First-principles data

fergusonite lanthanum orthoniobate | DFT-HSE06 | calculated smallest direct gap 5.44 eV [expt.: band gap 4.35 eV (monoclinic fergusonite, powder, UV-vis diffuse reflectance)]